DFT results

When orthorhombic LaYO3 (Pnma) (-1.2% biaxial strain in the (001) plane) is calculated with DFT (PBEsol), the V/N is 14.7 Å³ per atom. When W4C2SiGe (P-6m2) (on the lattice of Ta4C2SiGe) is calculated with r2SCAN meta-GGA, the mean nearest-neighbour (NN) spacing is 2.299 angstrom and the average W-site bond length (3 nearest neighbors) is 2.173 angstrom. When F8 Sr1 Y2 (C2/m, no. 12) ([001] axis strained uniaxially by -0.5%) is calculated with r2SCAN meta-GGA, the longest Sr bond length in the first coordination shell is 2.842 angstrom and the average lateral strain is 0.104 %. When Sn3S2Se4 (P3m1) (+0.5% uniaxial strain along [0001]) is calculated with SevenNet-l3i5+D3(BJ) (machine-learned potential), the lowest Γ-point phonon frequency excluding acoustic modes (imaginary reported as negative) is 19.19 cm⁻¹. We ran HSE06 hybrid DFT on Ca3Ag (P-6m2) (remark: without LO-TO splitting) and found that its top zone-centre optical mode is 153 cm⁻¹. We ran DFT (PBEsol) on Na2 Sb1 Te4 Y1 (P2/m, no. 10) and found that its V/N is 30.8 Å³ per atom. We ran BLYP on Hg2 Li2 P1 Sb1 (R3m, no. 160) ([1-100] axis strained uniaxially by -1%) and found that its average DOS within approximately ±0.2 eV of the Fermi level is 0.100 states/eV per atom. We ran r2SCAN+D3(BJ) on HfSn3S4Se4 (P3m1) (remark: doubtful) and found that its harmonic average of the effective mass of holes over crystal directions is 0.568 m₀. We ran DFT (PBEsol) on Ga2 Ge3 Lu2 O14 Si1 (C2/m, no. 12) (remark: doubtful: the cell and its end members may not have kept one structure) and found that its mixing energy relative to Lu4SiGe3O14 and Ga4SiGe3O14 in the R-3m structure is -1.313 meV per atom. When Y4TeSe3F4 (Cm) is calculated with r2SCAN meta-GGA, the ΔE_f is -3.10 eV per atom. When Heusler Zr2TiAl is calculated with DFT (PBEsol), the average DOS within approximately ±0.2 eV of the Fermi level is 1.275 states/eV per atom, the mean magnitude of the group velocity on the Fermi surface is 2.161 10⁵ m/s, the spin polarisation near the Fermi level is 16.93 % and the largest local magnetic moment (spin contribution) is 1.027 Bohr magnetons. We ran DFT (PBEsol) on Cd3SeTe2 (P-3m1) (remark: without LO-TO splitting) and found that its top zone-centre optical mode is 136 cm⁻¹. We ran HSE06 hybrid DFT on Al1 Ga2 Na3 O6 (C2/m, no. 12) and found that its ΔE_f is -2.13 eV per atom. When Ga1 N3 Sc1 Y1 (P3m1, no. 156) is calculated with DFT-LDA, the V/N is 11.3 Å³ per atom. We ran PET-OMat-S (machine-learned potential) on Mg1 Se5 Sn4 (R-3m, no. 166) ((0001) biaxial strain, ε = -0.5%) and found that its lowest Γ-point phonon frequency excluding acoustic modes (imaginary reported as negative) is 31.74 cm⁻¹. When B2 Fe1 In1 O6 (R-3, no. 148) (under uniaxial strain of +2% in the [11-20] direction, other dimensions fixed) is calculated with TASK (remark: not the ground state), the net magnetization is 0.50 μB per atom. We ran DFT-LDA on In2Ga3NAs4 (R3m) (+3% biaxial strain in the (0001) plane) and found that its computed band-gap energy is 0.00 eV. When Be1 Hf1 (Cmcm, no. 63) is calculated with PBEsol+SOC, the average DOS within approximately ±0.2 eV of the Fermi level is 1.205 states/eV per atom and the mean magnitude of the group velocity on the Fermi surface is 2.685 10⁵ m/s. We ran DFT-LDA on Li1 Mg2 Ni1 (P4/mmm, no. 123) and found that its V/N is 14.9 Å³ per atom. When monoclinic LaNbO4 ((001) biaxial strain, ε = -2.4%) is calculated with DFT (PBEsol), the lowest Γ-point phonon frequency excluding acoustic modes (imaginary reported as negative) is 116.1 cm⁻¹, the one-third of the trace of the high-frequency dielectric tensor is 5.061 and the directionally averaged long-wavelength refractive index is 2.250. Experimentally, unstrained LaNbO4 (fergusonite, C2/c) has a refractive index of 2.094 (single crystal, middle principal value). We ran r2SCAN meta-GGA on Ag8 Nb1 V1 (Cmmm, no. 65) and found that its lowest Γ-point phonon frequency excluding acoustic modes (imaginary reported as negative) is 58.18 cm⁻¹. When Ba2 F6 Pb1 (Immm, no. 71) is calculated with HSE06 hybrid DFT, the ΔE_f is -3.49 eV per atom. We ran PBEsol+DMFT on α-Sr2VO4 (I4/mmm, no. 139) and found that its computed band-gap energy is 0.00 eV. Measurements on Sr2VO4 (I4/mmm) find a band gap of 0.2 eV (film, optical conductivity). We ran DFT-LDA on N1 Ti1 (R3m, no. 160) and found that its average DOS within approximately ±0.2 eV of the Fermi level is 0.210 states/eV per atom and its mean magnitude of the group velocity on the Fermi surface is 2.715 10⁵ m/s.